Crystal & Space group & Case & Functional & Remark & Volume [Å³/atom] & lab value \\
\hline
GeSe & Pmn21 & - & rVV10 & - & 24.6 & GeSe (Pnma): volume = 22.57 Å³/atom (diffraction) \\
Mg3O4Zn & Pm-3m & pressure: 10 GPa & SCAN+rVV10 & - & 8.8 & - \\
AgMn2GaSe4 & I-42m & - & PBE0 & not the ground state & 25.6 & - \\
Bi2CaO6 & P-31m & biaxially strained by -1% in the (0001) plane & HSE & - & 14.6 & - \\
AsBGaN & P-6m2 & pressure: 0.5 GPa & HSE06+D3 & - & 16.2 & - \\
CdSb2 & I4122 & biaxially strained by +1.5% in the (110) plane & DFT-LDA & - & 30.6 & - \\
TiZr2 & I4/mmm & - & r²SCAN & - & 21.5 & - \\
YPt3B2 & P6/mmm & - & r²SCAN & - & 14.1 & - \\
Cd3Hg3S4Se2 & Cm & - & GGA-PBEsol & - & 26.1 & - \\
Cu2Mg3Rh & P4/mmm & - & MACE-MPA-0 (machine-learned potential) & - & 15.5 & - \\
LaNbO4 & I41/a & -1.5% uniaxial deformation along [001] & SOGGA & - & 13.6 & unstrained LaNbO4 (C2/c): volume = 13.85 Å³/atom (diffraction) \\
chalcopyrite AgAlS2 & - & pressure: 1.5 GPa & MACE-MPA-0+D3(BJ) (machine-learned potential) & - & 20.4 & AgAlS2 (I-42d) at ambient pressure: volume = 20.80 Å³/atom (diffraction) \\